Computed values

We ran DD-r²SCANH with spin-orbit coupling on cubic LiBa2NpO6 (lithium barium neptunium oxide) [Fm-3m, No. 225] and found that its calculated E_gap is 3.45 eV.

We ran r²SCAN+rVV10 on orthorhombic ordered Cs0.5Rb0.5NbO3 [Amm2, No. 38] and found that its calculated E_gap is 3.11 eV.

When Ni2Co3O8 [R-3m] is calculated with r²SCAN+U, the calculated E_gap is 1.09 eV.

Measurements on Cu2S (phase not stated) find a band gap of 1.21 eV. We ran r²SCAN+rVV10 on tetragonal Cu2S (copper sulfide) [P42_12, No. 90] (spin-restricted) and found that its calculated E_gap is 0.00 eV.

When PuNi [Fd-3m] is calculated with r2SCAN meta-GGA, the calculated E_gap is 0.00 eV.

When cubic TlBiF6 (thallium bismuth fluoride) [Fm-3m, No. 225] is calculated with G0W0 with spin-orbit coupling, the calculated E_gap is 3.87 eV.

We ran DFT (PBE) on hexagonal Mo5Si3C [P6_3/mcm, No. 193] and found that its calculated E_gap is 0.00 eV.

We ran DFT (PBE) on monoclinic Be4P2O5F8 [C2, No. 5] and found that its calculated E_gap is 6.92 eV.

Measurements on Ag2HgI4 (I-4) find a band gap of 2.45 eV (nanostructure, diffuse reflectance). When tetragonal Ag2HgI4 (silver mercury iodide) [P-42m, No. 111] is calculated with HSE06 hybrid DFT, the calculated E_gap is 2.05 eV.

When tetragonal KAuTe2 (potassium gold telluride) [P4/mbm, No. 127] is calculated with HSEsol, the calculated E_gap is 1.29 eV.

We ran r²SCAN+U on MnFeGaO4 [Imma] and found that its calculated E_gap is 1.05 eV.

When NbS2Cl2 (C2/m) is measured, the band gap is 1.89 eV (single crystal, 298 K, indirect, optical absorption). When monoclinic NbS2Cl2 [C2/m, No. 12] is calculated with HSEsol, the calculated E_gap is 2.52 eV.

We ran PBE0 on orthorhombic Yb3ZrF10 (ytterbium zirconium fluoride) [Cmcm, No. 63] and found that its calculated E_gap is 3.01 eV.

When monoclinic Sb6O13 [Cm, No. 8] is calculated with r²SCAN+D3, the calculated E_gap is 2.24 eV.

When rhombohedral AlSeCl7 [R3m, No. 160] is calculated with HSE06 hybrid DFT, the calculated E_gap is 3.67 eV.

When orthorhombic ordered Na0.8Li0.2F [Immm, No. 71] is calculated with HSE06 hybrid DFT, the calculated E_gap is 8.87 eV.